{"compound": "Cu2Sb-type manganese aluminum germanide", "system": "+1% uniaxial strain along [100], other dimensions held", "experimental value": "unstrained MnAlGe (P4/nmm): band gap = 0 eV (metallic, no gap)", "method": "r2SCAN", "calculated band gap [eV]": 0.0}